Calculated properties

With r2SCAN, we obtain for NdVO3 (#221) (remark: doubtful) a mean atomic volume of 11.5 Å3/atom. As measured, NdVO3 (Pm-3m) has a volume of 11.77 Å³/atom (diffraction). With r2SCAN, we obtain for Zr3Co2Cu3 (#189) a near-Fermi-level density of states (DOS, window half-width ≈ 0.2 eV) of 0.852 states/eV per atom. Calculations on LiHg2InSe2S2 (#81) (+2% biaxial strain in the (001) plane) with HSE03 yield a calculated minimum direct band gap of 1.281 eV. Calculations on NaAu3HfTe4 (P-43m) (+1.2% biaxial strain in the (001) plane) with r2SCAN yield an electron band mass of 0.14 mₑ. With DSH, we obtain for Rb2SnSe2O8 (#166) a calculated bandgap energy of 6.00 eV. Calculations on Ir7Mn2 (#162) with PBEsol (remark: not the ground state) yield a near-Fermi-level density of states (DOS, window half-width ≈ 0.2 eV) of 0.991 states/eV per atom, a degree of spin polarisation around EF of 5.16 % and a maximum site-projected spin moment of 1.651 Bohr magnetons. Calculations on L12 CoPt3 (+1% uniaxial strain along [001], other dimensions held) with MS-PBEl yield a near-Fermi-level density of states (DOS, window half-width ≈ 0.2 eV) of 1.383 states/eV per atom, an average band velocity magnitude at EF of 3.222 10⁵ m/s, a degree of spin polarisation around EF of -49.70 % and a maximum site-projected spin moment of 2.196 Bohr magnetons. In experiments on unstrained CoPt3 (L1_2 ordered, Pm-3m), the ordered moment is 1.64 μB (for Co, bulk, chemically ordered, polarized neutron scattering). Calculations on Sr3Mg2Ag2Bi4 (#164) with PBEsol yield an E_form of -0.62 eV atom⁻¹. Calculations on BeSnPSb (#9) with PBEsol yield a lowest zone-center optical phonon frequency (negative if imaginary) of 67.66 1/cm. With mBEEF, we obtain for MoPd3Si5 (#156) an E_form of -0.08 eV atom⁻¹. Calculations on SrBiF6 (R-3m) (at 8 GPa) with r2SCAN yield a mean atomic volume of 13.5 Å3/atom. With PBEsol, we obtain for Hf2TiSiC4 (P3m1) (P3m1 order with 10% unlike pairs) a relative energy vs. the P3m1 ordering with 20% heteroatomic pairs of -42.35 meV per atom. With r2SCAN, we obtain for BaTi4O9 (#59) a mean atomic volume of 12.5 Å3/atom. Calculations on ZnHgSeTe (P3m1) with PET-MAD-S 1.6 (machine-learned potential) (remark: without LO-TO splitting) yield a highest Γ-point phonon frequency of 223 1/cm. With LDA, we obtain for Y2Ga2Ge2N (#139) (at 2.5 GPa) a calculated bandgap energy of 0.00 eV. Calculations on LiSbS2 (Pnma) (at 3 GPa) with r2SCAN yield a calculated minimum direct band gap of 2.018 eV.